{"compound": "NbTaZr₂Ge₂", "space_group": "Immm, orthorhombic", "system": "+1.2% (001) biaxial strain", "method": "PBEsol", "theoretical band gap [eV]": 0.00}
{"compound": "WMoV₉", "space_group": "Cm, monoclinic", "system": "under 1.5 GPa pressure", "method": "r2SCAN", "volume [Å³/atom]": 13.6}
{"compound": "MoRu8", "space_group": "I4/mmm", "method": "HSE03", "density of states within about 0.2 eV of the Fermi level [states/eV per atom]": 0.900}
{"compound": "Ga₂TeSe", "space_group": "P-6m2, hexagonal", "method": "MACE-MPA-0+D3(BJ) (machine-learned potential)", "bulk modulus [GPa]": 32}
{"compound": "MnHfTe₄", "space_group": "P-3m1, trigonal", "method": "rev-vdW-DF2", "formation energy [eV/atom]": -0.49}
{"compound": "Mg₃Hg₂S₄Se", "space_group": "R3m, rhombohedral", "system": "sheared by +4.5% between the [11-20] and [0001] axes", "method": "HSE06", "theoretical smallest direct gap [eV]": 1.502}
{"compound": "Pd3Pb", "space_group": "Pm-3m", "experimental value": "formation enthalpy -118 kJ/mol (give or take 0.032, by direct synthesis calorimetry)", "method": "RPA@r2SCAN", "formation energy [eV/atom]": -0.35}
{"compound": "RhSBr", "space_group": "P3m1", "method": "HSE06", "theoretical smallest direct gap [eV]": 2.350}
{"compound": "Sn₂Pb₂S₃Te", "space_group": "Pmm2, orthorhombic", "system": "uniaxial [100] strain of -1.2%", "method": "PBEsol", "volume [Å³/atom]": 26.7}
{"compound": "AuPdYb₂Sb₂", "space_group": "P-4m2, tetragonal", "method": "mBEEF", "formation energy [eV/atom]": -1.10}
{"compound": "C₅H₇Cl₂N₅", "space_group": "Pnma, orthorhombic", "method": "r2SCAN+D3(BJ)+SOC", "theoretical band gap [eV]": 3.04}
{"compound": "WTl₂Br₆", "space_group": "Fm-3m, cubic", "system": "-1% (111) biaxial strain", "method": "vdW-DF3-opt1", "volume [Å³/atom]": 28.5}
{"compound": "C3H3N7O3", "space_group": "P-1", "method": "rVV10", "remark": "doubtful", "hole mass (harmonic mean over directions) [m_e]": 3.769}
{"compound": "Co₈InSiAl₆", "space_group": "Fmmm, orthorhombic", "method": "MACE-MPA-0 (machine-learned potential)", "formation energy [eV/atom]": -0.46}
{"compound": "Al₂NiIr₂MnNb₂", "space_group": "P-4m2, tetragonal", "method": "r2SCAN", "density of states within about 0.2 eV of the Fermi level [states/eV per atom]": 0.502}
{"compound": "Si₆H₂₂N₂O₆P₂", "space_group": "P2₁/c, monoclinic", "method": "MACE-MPA-0+D3(BJ) (machine-learned potential)", "remark": "doubtful: it relaxed to a cell whose proportions differ from the given one's by over 8%", "bulk modulus [GPa]": 13}
{"compound": "ZnFeBa₂N", "space_group": "P4/mmm, tetragonal", "method": "r2SCAN", "remark": "not the ground state; doubtful", "volume [Å³/atom]": 23.7}
{"compound": "Mn₂Ti", "space_group": "Fd-3m, cubic", "system": "collinear uudd ordering", "method": "LDA", "density of states within about 0.2 eV of the Fermi level [states/eV per atom]": 1.622, "largest spin moment on one atom [μB]": 0.001}
{"compound": "C₂₁H₁₂OS₂", "space_group": "P2/c, monoclinic", "method": "rVV10", "remark": "without LO-TO splitting", "highest zone-center phonon [cm-1]": 3126}
{"compound": "FeMoS4Cl", "space_group": "P4/nmm", "method": "vdW-DF2", "largest spin moment on one atom [μB]": 3.029}
{"compound": "Ga₂Pt₂ScAg", "space_group": "P-3m1, trigonal", "method": "PET-MAD-S 1.6 (machine-learned potential)", "bulk modulus [GPa]": 133}
{"compound": "InAl₂GaCo₃", "space_group": "C2/m, monoclinic", "system": "-1.5% (001) biaxial strain", "method": "r2SCAN", "density of states within about 0.2 eV of the Fermi level [states/eV per atom]": 0.390, "spin polarisation near the Fermi level [%]": 25.57, "largest spin moment on one atom [μB]": 0.539}
{"compound": "Mn5Si2Al", "space_group": "I4/mmm", "method": "PBEsol", "lowest optical phonon at the zone centre (negative if imaginary) [cm⁻¹]": 179.8}
{"compound": "SrBaSbCl", "space_group": "R3m, rhombohedral", "method": "PBEsol", "remark": "without LO-TO splitting", "highest zone-center phonon [cm-1]": 130}
{"compound": "silver gallium telluride", "space_group": "R3m, rhombohedral", "method": "PBEsol", "density of states within about 0.4 eV of the Fermi level [states/eV per atom]": 0.260, "energy relative to the P-4m2 order [meV/atom]": 56.31}
{"compound": "Ta₃SBr₇", "space_group": "Cm, monoclinic", "system": "uniaxial [010] strain of -3%", "method": "OFR2", "median energy of the optical transitions [eV]": 4.742}
{"compound": "Co₃Ni₂Ge", "space_group": "P-3m1, trigonal", "method": "MACE-MPA-0 (machine-learned potential)", "formation energy [eV/atom]": 0.00}
{"compound": "IrScBaO₆", "space_group": "P312, trigonal", "method": "BLYP", "density of states within about 0.2 eV of the Fermi level [states/eV per atom]": 0.605, "spin polarisation near the Fermi level [%]": 81.32, "largest spin moment on one atom [μB]": 0.983}
{"compound": "SrPb₄Te₅", "space_group": "R-3m, rhombohedral", "system": "+0.8% (0001) biaxial strain", "method": "PET-OMat-S (machine-learned potential)", "energy relative to the unstrained cell [meV/atom]": 0.652, "mean in-plane stress, positive in tension [GPa]": 0.357}
{"compound": "Co₃Hf₂Si₄", "space_group": "P-3m1, trigonal", "method": "N12", "formation energy [eV/atom]": -0.51}
{"compound": "Al₄SrBaSe₄Te₄", "space_group": "C222, orthorhombic", "method": "HSE12", "theoretical band gap [eV]": 3.16}
{"compound": "Al₅CuIrTa", "space_group": "P3m1, trigonal", "method": "LDA", "theoretical band gap [eV]": 0.00}